Computed values

r2SCAN+D3(BJ) gives VPt4Se8Te2 (P3m1) a ΔEf of -0.46 eV atom⁻¹.

LDA gives CaPtPdGe2 (I-4m2) (cell parameters taken from CaCoPdGe2) a mean density of states in a window of roughly ±0.2 eV centred on EF of 0.553 states/eV per atom.

rVV10 gives C6H12S2 (P-1) (under 0.5 GPa pressure) a calculated bandgap energy of 2.06 eV.

r2SCAN gives zinc-blende HgTe ((110) plane strained biaxially by -3%) a strain energy per atom of 13.01 meV per atom and a direction-averaged in-plane stress σip (positive for tension) of -1.964 GPa.

HSE06 predicts that Mn2Ga2AlIn (Pmm2) (Pmm2 ordering, 100% unlike pairs) (remark: doubtful: it includes the strain energy of another functional's geometry) has a relative energy E_rel (reference: Amm2 ordering) of 4.289 meV per atom.

PBEsol predicts that Zr2Ta2NbCo (C2/m) (+2% strain along [001], no Poisson relaxation) has a mean density of states in a window of roughly ±0.2 eV centred on EF of 0.794 states/eV per atom, a strain energy per atom of 5.241 meV per atom and a uniaxial stress σ (positive in tension) of 4.774 GPa.

r2SCAN+rVV10 gives CrMo3C2N2 (P3m1) a ΔEf of -0.33 eV atom⁻¹.

PBEsol+D3(BJ) gives SiSe2 (P-3m1) a volume per atom of 19.7 Å3/atom. Experimentally, SiSe2 (Ibam) has a volume of 28.25 Å³/atom (diffraction).